{"formula": "K2BaPtO4", "sg": "I-4m2", "xc": "MACE-MPA-0 (machine-learned potential)", "atomic volume [Å³/atom]": 18.4}
{"formula": "In2ZrCl6", "sg": "P-31m", "xc": "LDA", "atomic volume [Å³/atom]": 28.5}
{"formula": "Nb₂IrAl₅", "sg": "C2/m", "xc": "HSE06", "atomic volume [Å³/atom]": 15.8}
{"formula": "MnPd", "sg": "P4/mmm", "case": "+1.5% [001] uniaxial strain", "xc": "optB86b-vdW", "atomic volume [Å³/atom]": 14.3, "experiment": "unstrained MnPd (P4/mmm): volume = 14.84 Å³/atom (diffraction)"}